* Sc2AlN3 (P-3m1), uniaxial [0001] strain of +2.4%: GW (G0W0@PBEsol) calculated energy band gap 1.54 eV
* Fe6Co5Ni (Cmmm): DFT (r2SCAN) magnetic moment per atom 2.34 μ_B/atom
* Ni3Ag3GaBi (Pmm2): DFT (PBEsol) density of states within about 0.2 eV of the Fermi energy 0.554 states/eV per atom
* HgCd3Zn3Se7 (R3m): PET-OMAD-S (machine-learned potential) incompressibility 55 GPa
* ordered Ba0.5Sr0.5TaO3 (Amm2), under 4 GPa pressure: PET-OMat-S (machine-learned potential) volume per atom 13.4 Å^3/atom
* iron difluoride (P42/mnm): DFT (r2SCAN) volume per atom 12.0 Å^3/atom [experiment: volume 12.16 Å³/atom (diffraction)]
* InGaAlAs3 (Cm): PBE+D3 volume per atom 25.4 Å^3/atom
* PtNi3Al4 (P4/mmm), biaxial ε∥ = +0.8%, (001) plane: DFT (r2SCAN) (remark: doubtful: it includes the strain energy of another functional's geometry) strain energy Es 1.949 meV/atom
* Ca2BiTaO6 (P4/mmm): DFT (PBEsol) volume per atom 14.9 Å^3/atom
* aluminum orthotantalate (Cmc21): mBJ calculated energy band gap 4.42 eV
* HfZrO4 (Pmmn), +4.5% shear strain between [100] and [001]: DFT (PBEsol) calculated minimum direct band gap 4.201 eV
* double perovskite strontium copper tellurate: DFT (PBEsol) lattice parameter a 5.410 Å, c lattice constant 8.553 Å, ρ_calc 6.135 g/cc, mean distance to the closest neighbouring atom 2.079 Å [experiment: a = 5.432, c = 8.467 Å (powder XRD)]
* WSiC2 (P3m1): PET-OMat-S (machine-learned potential) lowest optical phonon frequency at Γ (imaginary shown as negative) 43.84 cm⁻¹
* ordered Hf0.75Zr0.25O2 (P-42m), biaxial ε∥ = +0.5%, (001) plane: DFT (PBE) (remark: doubtful) mh* (harmonic average over directions) 1.436 m₀
* Fe2Co3Pd3 (P-4m2): PET-OMat-S (machine-learned potential) volume per atom 13.0 Å^3/atom
* VOS (Cmmm), under 8 GPa pressure: MACE-MPA-0 (machine-learned potential) volume per atom 13.8 Å^3/atom
* Pb3MgS4 (R-3m): PET-MAD-S 1.6 (machine-learned potential) G_VRH 29.21 GPa, VRH-averaged elastic modulus E 75.44 GPa, single-crystal elastic constant C11 89.26 GPa, single-crystal elastic constant C12 40.17 GPa, single-crystal elastic constant C13 46.26 GPa, single-crystal elastic constant C33 99.70 GPa
* potassium hexabromoselenate(IV) (Fm-3m), uniaxial ε_[111] = +2%, ε⊥ = 0: GLLB-SC (remark: doubtful) conduction-band effective mass 0.42 m₀
* TiNb (R-3m), under 5 GPa pressure: DFT (PBE) volume per atom 17.4 Å^3/atom
* Sn4SiGe3 (P3m1): PBE+rVV10L density of states within about 0.2 eV of the Fermi energy 0.119 states/eV per atom
* ordered Sr0.5Ca0.5TiO3 (Cmcm), biaxial ε∥ = +1%, (001) plane: DFT (PBE) (remark: doubtful) mh* (harmonic average over directions) 1.745 m₀
* Ge2SbGaTe5 (P3m1), biaxial ε∥ = +1%, (0001) plane: TPSS (remark: doubtful) density of states within about 0.2 eV of the Fermi energy 0.242 states/eV per atom
* TiSiGe (Pnma): DFT (PBE) volume per atom 15.3 Å^3/atom
* Co2AgPd (P2/m), uniaxial [001] strain of +0.5%: DFT (PBEsol) lattice parameter a 4.579 Å, unit cell dimension b 2.650 Å, c lattice constant 4.627 Å, ρ_calc 10.44 g/cc, mean distance to the closest neighbouring atom 2.645 Å, smallest first-neighbour distance of silver 2.645 Å
* ScVPSb (P63mc): DFT (LDA) (remark: doubtful) density of states within about 0.2 eV of the Fermi energy 0.342 states/eV per atom
* Cs3MnCo2F9 (P63/mmc): PBE+U highest spin moment of any atom 4.660 μB
* KTiSe2 (R3m): DFT (PBE) volume per atom 24.9 Å^3/atom
* ordered W0.75Mo0.25 (R-3m): EAM (force field) volume per atom 15.9 Å^3/atom
* Ga8Se5S3 (Cm), -3.6% biaxial strain in the (100) plane: r2SCAN+D3(BJ) mean in-plane stress (negative in compression) -5.580 GPa
* ordered Ga0.875In0.125P (P3m1): GFN1-xTB (tight binding) volume per atom 22.8 Å^3/atom
* MgSn2O3 (P4/nmm): DFT (LDA) E_form -1.87 eV/atom
* TaAgAl2 (I4/mmm): DFT (PBE) ρ_calc 8.485 g/cc, mean distance to the closest neighbouring atom 2.834 Å, lattice parameter a 4.194 Å, c lattice constant 7.627 Å, ⟨d⟩ from the Ag site to its 12 NNs 2.878 Å